We ran GGA-PBEsol on HfZr$_{7}$C$_{4}$P (space group R3m, rhombohedral) and found that its lowest optical phonon at the zone centre (negative if imaginary) is 131.2 cm⁻¹.

We ran r²SCAN+D3(BJ) on the tungsten molybdenum selenide W$_{2}$MoSe$_{6}$ (space group P$\bar{6}$m2, hexagonal) (at 2 gigapascals) and found that its hole mass (harmonic mean over directions) is 0.841 m_e.

We ran PET-OMAD-S (machine-learned potential) on intermetallic NbPd$_{2}$Al (space group P6$_{3}$/mmc, hexagonal) and found that its shear modulus (Hill average) is 65.64 GPa, its Young's modulus (Hill average) is 174.9 GPa, its elastic constant C11 is 259.6 GPa, its elastic constant C12 is 138.1 GPa, its elastic constant C13 is 110.3 GPa and its elastic constant C33 is 334.0 GPa.

We ran rVV10 on NbMo$_{2}$S$_{3}$Te$_{2}$Se (space group Cm, monoclinic) and found that its energy of formation is -0.69 eV/atom.

When MgSb2O6 (space group P-31m) is calculated with evGW0@PBEsol, the computed band gap is 4.82 eV. As measured, MgSb2O6 (P42/mnm) has an optical gap of 4.05 eV (the middle of three measurements from 3.86 to 4.3 eV, at an unstated temperature).

When NbSn$_{2}$SSe$_{5}$ (space group P3m1, trigonal) is calculated with r²SCAN+D3(BJ) (remark: doubtful: it includes the strain energy of another functional's geometry), the energy of formation is -0.60 eV/atom.

When CsNa2AsSe4 (space group I-42m) is calculated with r²SCAN, the shear modulus (Hill average) is 8.18 GPa, the Young's modulus (Hill average) is 21.58 GPa, the elastic constant C11 is 40.31 GPa, the elastic constant C12 is 18.07 GPa and the elastic constant C13 is 11.67 GPa.

When intermetallic CoCuAuNi$_{2}$ (space group P4mm, tetragonal) (-0.8% biaxial strain parallel to (001)) is calculated with GGA-PBEsol, the strain normal to the (001) plane is 1.330 %.

We ran RPA@r²SCAN on BaCaSn2O6 (space group R32) and found that its energy of formation is -2.48 eV/atom.

We ran GGA-PBEsol on intermetallic Y$_{3}$FeMg$_{5}$ (space group P$\bar{6}$2m, hexagonal) (remark: not the ground state) and found that its net moment is 0.32 μB/atom.

We ran LAK on zircon-type LuVO$_{4}$ (+1.5% biaxial strain parallel to (001)) and found that its computed band gap is 3.52 eV. In experiments on unstrained LuVO4 (I41/amd), the band gap is 3.8 eV (single crystal).

When HgZn$_{4}$S$_{3}$Se$_{2}$ (space group Imm2, orthorhombic) is calculated with HSE, the computed smallest direct gap is 1.831 eV.